Cr2O3 [R-3c] / PET-OMat-S (machine-learned potential) / volume 10.3 Å3/atom [expt.: volume = 9.66 Å³/atom (diffraction)]
tetragonal Ge2SiN4 [I-42d], -3% [100] uniaxial strain / PBE / lattice constant c 6.727 Å / calculated density 5.015 g/cm³ / nearest-neighbor distance averaged over all atoms 1.780 Å / shortest Ge–neighbor distance in the first coordination shell 1.857 Å / distance from germanium to the furthest atom in its first coordination sphere 1.862 Å / strain averaged over the two transverse directions 1.038 %